When Pb2MnHgO4 [P4/mmm] (under 2.5 GPa pressure) is calculated with DFT-PBE, the average electron effective mass is 0.43 m0.
We ran DFT (r2SCAN) on Cs2SnBr3I3 [R3m] (+2% equibiaxial strain in (11-20)) and found that its average electron effective mass is 0.35 m0.
We ran DFT-PBEsol on CaCdS2O8 [Amm2] (uniaxial strain ∥ [100]: +2.4%, transverse dimensions constant) and found that its average electron effective mass is 0.52 m0.
When double perovskite Sr2MgWO6 [I4/m] is calculated with DFT-PBEsol, the average electron effective mass is 1.14 m0.
We ran rev-vdW-DF2 on H2SeO4 [P212121] and found that its average electron effective mass is 0.64 m0.
When Mg3PAs [Cmme] is calculated with DFT-PBEsol, the average electron effective mass is 0.28 m0.
We ran DFT (r2SCAN) on Sn2ScTaO6 [Fm-3m] (under 20 GPa pressure) and found that its average electron effective mass is 0.25 m0.
In experiments on SrTiO3 (Pm-3m), the electron mass is 1.5 mₑ (a cyclotron mass, at a low temperature, by quantum oscillations, on electron-doped single crystals). We ran r2SCAN+rVV10 on SrTiO3 [Imma] (-2.4% (001) biaxial strain, out-of-plane dimension fixed) and found that its average electron effective mass is 0.65 m0.
We ran r2SCAN+rVV10 on Se [P3121] (+3% (0001) biaxial strain, out-of-plane dimension fixed) and found that its average electron effective mass is 0.25 m0.
We ran DFT-PBE on LaAlTa2O8 [C2] (+2% equibiaxial strain in (100)) and found that its average electron effective mass is 1.14 m0.
When HgZnS2 [P3m1] is calculated with rSCAN, the average electron effective mass is 0.11 m0.
We ran SCAN on defect chalcopyrite HgGa2S4 [I-4] (-1% uniaxial strain along [001]) and found that its average electron effective mass is 0.21 m0.
When Ga4PAs2Sb [Pmm2] is calculated with DFT-PBEsol (remark: doubtful: the gap is so narrow that the bands may be inverted), the average electron effective mass is 0.03 m0.
We ran r2SCAN+rVV10 on WMo3Se8 [Pmm2] (+1.5% biaxial strain in the (010) plane) and found that its average electron effective mass is 0.70 m0.
When Bi2FeAlO6 [R3] (+2.4% (11-20) biaxial strain, out-of-plane dimension fixed) is calculated with revTPSS (remark: doubtful), the average electron effective mass is 6.07 m0.
We ran DFT-PBEsol on Cs2LiSbI6 [Fm-3m] and found that its average electron effective mass is 0.33 m0.
We ran DFT-PBEsol on SrTiGeO5 [P21/c] (-1.2% equibiaxial strain in (001)) and found that its average electron effective mass is 1.03 m0.
When ordered AlP0.5As0.5 [Pmn21] is calculated with SCAN (remark: doubtful), the average electron effective mass is 0.32 m0.
We ran r2SCAN+D3(BJ)-ATM on tetragonal perovskite KNbO3 (uniaxial strain ∥ [110]: -2.25%, transverse dimensions constant) (remark: doubtful) and found that its average electron effective mass is 0.43 m0.
When Pb3ZrHfSnO9 [Pm] (under uniaxial strain of +1% in the [100] direction) is calculated with rSCAN (remark: doubtful), the average electron effective mass is 0.39 m0.
When CsNaBeF4 [P63] is calculated with MS2, the average electron effective mass is 0.58 m0.
We ran DFT-PBE on K3GaSe3 [P21/c] (-1.5% equibiaxial strain in (010)) and found that its average electron effective mass is 0.29 m0.
We ran DFT (r2SCAN) on ordered Ge0.4Si0.6 [C2/m] (-2% equibiaxial strain in (001)) and found that its average electron effective mass is 0.26 m0.
When LaYGa2O6 [P4/mmm] is calculated with DFT (r2SCAN), the average electron effective mass is 0.56 m0.
We ran DFT-PBE on GeSi2O6 [C222] (+1.5% equibiaxial strain in (001)) and found that its average electron effective mass is 0.54 m0.
When GeMgO2 [P21/m] is calculated with DFT-PBEsol (remark: doubtful), the average electron effective mass is 0.85 m0.
We ran PBE+D3(BJ) on InGa2Al2As5 [I-4m2] and found that its average electron effective mass is 0.05 m0.
We ran r2SCAN+D3(BJ) on Se3Cl2 [P21/c] (under uniaxial strain of +2.4% in the [100] direction) and found that its average electron effective mass is 0.99 m0.
We ran DFT-PBE on rhombohedral BiFeO3 [R3c] (at 20 GPa) and found that its average electron effective mass is 1.39 m0.
When Sb3Se4Br [C2/m] is calculated with DFT-PBE, the average electron effective mass is 0.25 m0.
We ran DFT-PBE on BaZnOSe [Pm] (-3% equibiaxial strain in (001)) and found that its average electron effective mass is 0.35 m0.
When ZnCdS2O8 [Amm2] is calculated with PBEsol+D3(BJ), the average electron effective mass is 0.41 m0.